ordered Ga0.6Al0.4Sb (Cm, No. 8); PBEsol; calculated widest DOS gap near the Fermi level EF 0.249 eV; calculated occupied-unoccupied gap 0.249 eV; vs measured: Ga0.6Al0.4Sb (alloy, F-43m): band gap 1.16 eV (300 K, cast ingot, p-type 8.6e17 to 2.8e18 cm-3, optical)
M'-TaYO4 (010), 5.5 Å film; r2SCAN; calculated smallest direct gap 5.172 eV; vs measured: bulk TaYO4 (C2/c): band gap 5.0 eV (transmittance)
Co2AsI (11-20) (P-6m2, No. 187), 10.8 Å film; PBE; calculated energy gap 0.00 eV
C, free-standing 2D crystal; PBE (remark: doubtful); work function 4.22 eV
Ti4CrFe2Ni intermetallic (R3m, No. 160); PBE; min. optical phonon freq. at Γ (imag. as negative) 158.3 cm⁻¹
TiSiN2O (P1, No. 1); LDA; cell length a 4.991 Å; lattice parameter b 5.557 Å; unit-cell parameter c 5.630 Å
tetragonal TiPbO3 (P4mm, No. 99); PET-OMat-S (machine-learned potential); cell volume per atom 14.0 A^3/atom; vs measured: volume 12.66 Å³/atom (90 K, diffraction)
Ge11C (P3m1, No. 156), neutral missing Ge atom (v_Ge) (site 6 of 11), 36-atom cell; PBE; mean density of states in a window of roughly ±0.4 eV centred on EF 0.240 states/eV per atom
NbSnS4 (niobium tin sulfide) (P2/m, No. 10); rev-vdW-DF2; mean density of states in a window of roughly ±0.2 eV centred on EF 0.448 states/eV per atom
ordered AlAs0.25Sb0.75 (Cm, No. 8), neutral missing Al atom (v_Al) (site 4 of 4), 32-atom cell; PBEsol (remark: doubtful); M_tot per cell 0.065 μ_B; largest local spin magnetic moment μ_spin 0.010 μ_B
LuScO3 (lutetium scandium oxide) (P3m1, No. 156), (11-20)-oriented surface, 6.9 Å film; PBE; IP 4.59 eV
CrMoN2 (P3m1), C substituting for N (site 1 of 4), 6.25% C; PBE (remark: doubtful); mean density of states in a window of roughly ±0.4 eV centred on EF 0.562 states/eV per atom
3R-NbS2 (R3m, No. 160), free-standing 2D crystal, 3 layers; PBE+D3(BJ); work function 6.07 eV
TiMoN2 (titanium molybdenum nitride) (P-3m1, No. 164), (10-10)-oriented surface, 4.9 Å film; PBE (remark: doubtful: it includes the strain energy of another functional's geometry); surface energy γ 1.95 J/m²
TiSn2Se6 (titanium tin selenide) (R-3, No. 148); LDA; mean density of states in a window of roughly ±0.2 eV centred on EF 0.474 states/eV per atom
Bi2O2Se (101) (I4/mmm, No. 139), 7.4 Å film; PBE; surface energy γ 0.45 J/m²